Computed values

| compound | space group | case | expt. | theory | result |
|---|---|---|---|---|---|
| tetragonal Al$_4$PtGe | P4/mmm | - | - | DFT (PBEsol) | average DOS within approximately ±0.2 eV of the Fermi level 0.230 states/eV per atom |
| CdSnO3 | R3c | R3 order with 100% unlike pairs | - | SevenNet-l3i5 (machine-learned potential) | energy per atom referenced to the R$\bar{3}$-ordered phase with 25% unlike pairs 32.67 meV/atom |
| tetragonal SnNi$_2$Co | P4/mmm | on the lattice of RhNi2Sn | - | DFT (PBEsol) | average nearest-neighbor distance 2.661 Å; ⟨d$_{NN}$⟩ (Co site, 12-fold coordination) 2.663 Å |
| CoPt | P4/nmm | - | CoPt (CuAu type, P4/mmm): saturation moment per atom 1 μB (0 K, ordered state) | DFT (r2SCAN) | net magnetization 1.15 μ_B/atom |
| orthorhombic Ir$_{13}$Fe$_3$ | Amm2 | - | - | hybrid DFT (HSE06) | formation energy -0.10 eV/atom |
| SnBr2I2 | C2/c | - | - | rev-vdW-DF2 | average electron effective mass 0.65 mₑ |
| BiAlCl6 | R-3 | - | BiAlCl6 (P21/c): volume 29.79 Å³/atom (diffraction) | BEEF-vdW | V/N 25.9 Å3/atom |
| hexagonal V$_3$CrC$_2$N$_2$ | P$\bar{6}$m2 | - | - | MACE-MPA-0 (machine-learned potential) | polycrystalline shear modulus in the Voigt-Reuss-Hill approximation 115.7 GPa; modulus of elasticity (Hill average) 305.4 GPa; stiffness matrix element C11 416.7 GPa; stiffness matrix element C12 184.0 GPa; stiffness matrix element C13 195.3 GPa; stiffness matrix element C33 600.3 GPa |
| H4FeO2Cl2 | C2/m | +3% uniaxial strain along [001] | - | r2SCAN+rVV10 | largest single-site spin moment (m$_{max}$) 3.632 μB |
| orthorhombic Sn$_3$Cu$_7$Pd$_2$ | Imm2 | - | - | DFT (r2SCAN) | V/N 14.5 Å3/atom |
| tetragonal Pb$_3$Sr$_4$O$_{10}$ | I4/mmm | - | - | SevenNet-0 (machine-learned potential) | V/N 16.2 Å3/atom |
| HfTaNb2S8 | C2/m | +1% biaxial strain parallel to (100) | - | r2SCAN+D3(BJ) | V/N 20.3 Å3/atom |
| hexagonal ordered Ta$_{0.5}$Nb$_{0.5}$Co$_2$ | P6$_3$mc | no spin | - | DFT (PBEsol) | energy relative to the ferromagnetically initialized state 0.00 meV per Co atom |
| tetragonal ZrHf$_4$N$_4$ | I4/m | -1.5% biaxial strain in the (001) plane | - | hybrid DFT (HSE06) | V/N 12.7 Å3/atom |
| NaBa4Ta3O12 | Im-3m | +1.5% shear strain between [110] and [001] | - | MACE-MPA-0 (machine-learned potential) | E(ε) − E(0) 0.793 meV/atom; shear component of the stress tensor 1.148 GPa |
| monoclinic C$_5$H$_{10}$N$_2$Se$_2$ | C2/c | on the lattice of C5H10N2S2 | - | DFT (LDA) | calculated band gap 2.51 eV |